Simulation summary

Q: What does MACE-MPA-0 (machine-learned potential) give for CoV<sub>5</sub>Si<sub>2</sub> (P-4m2) (+1.2% uniaxial strain along [110])?
A: The E<sub>strained</sub> − E<sub>unstrained</sub> is 1.374 meV per atom and the axial stress under uniaxial loading (tensile positive) is 2.957 GPa.

Q: What does DFT-HSE06 give for CaIrO3-type magnesium metasilicate (+1.2% uniaxial strain along [100])?
A: The computed bandgap energy is 6.92 eV.
Measurements on unstrained MgSiO3 (enstatite, Pbca) find a band gap of 8.8 eV (300 K, normal-incidence specular reflectance).

Q: What does r2SCAN+D3(BJ) give for C2H10N2O5 (P21212) (+2.4% biaxial strain in the (100) plane)?
A: The orientationally averaged effective hole mass (harmonic average) is 4.606 m_0, the E<sub>strained</sub> − E<sub>unstrained</sub> is 1.545 meV per atom and the average in-plane stress (σ<sub>xx</sub> + σ<sub>yy</sub>)/2 (tensile > 0) is 1.286 GPa.

Task: estimate the PET-MAD-S 1.6 (machine-learned potential) result for HfGe<sub>2</sub>Si<sub>3</sub>N<sub>8</sub> (Cc).
Answer: formation energy per atom -0.96 eV per atom

Q: What does DFT (LDA) give for PtPdB (Cm)?
A: The near-Fermi-level density of states (DOS, window half-width ≈ 0.4 eV) is 0.274 states/eV per atom.

Q: What does r2SCAN+D3(BJ) give for C14H16Ag2N6O8 (P-1) (remark: doubtful: two programs disagree under rVV10)?
A: The a-axis lattice constant is 7.889 angstrom.
In experiments on C14H16Ag2N6O8 (P-1), a = 8.076, b = 8.084, c = 8.808 Å (153 K, on the paper's own axes).

Task: estimate the DFT-HSE06 result for Li<sub>2</sub>Ge<sub>2</sub>Te<sub>3</sub> (C2/m).
Answer: ⟨d<sub>NN</sub>⟩ (Te site, 6-fold coordination) 2.889 angstrom

Q: What does PET-OMAD-S (machine-learned potential) give for gallium antimonate (P2/c)?
A: The volume per atom is 10.7 Å³/atom.

Task: estimate the PET-MAD-S 1.6 (machine-learned potential) result for Y<sub>4</sub>H<sub>11</sub>F (Cm).
Answer: Hill shear modulus 50.17 GPa, Young's modulus (Voigt–Reuss–Hill average) 123.9 GPa, VRH Poisson's ratio 0.235, polycrystalline P-wave velocity 5.983 km/s, polycrystalline transverse sound velocity 3.520 km/s and θ<sub>D</sub>^el 541.2 K

Task: estimate the r2SCAN+rVV10 result for Sn<sub>3</sub>TiS<sub>7</sub>Te (P3m1) (+2.4% uniaxial strain along [11-20]).
Answer: strain averaged over the two transverse directions -0.675 %

Task: estimate the r2SCAN+rVV10 result for CsCl-type RhIn (Pm-3m).
Answer: volume per atom 16.4 Å³/atom
Experiment gives RhIn (Pm-3m) a volume of 16.32 Å³/atom (diffraction).

Q: What does PBEsol+DMFT give for Mn<sub>5</sub>B<sub>2</sub> (C2/c)?
A: The highest long-lived on-site d-electron moment in the paramagnetic (PM) phase is 0.865 μ_B, the largest instantaneous d-shell magnetic moment is 2.168 μ_B and the ratio of the quasiparticle effective mass to the band mass is 1.832.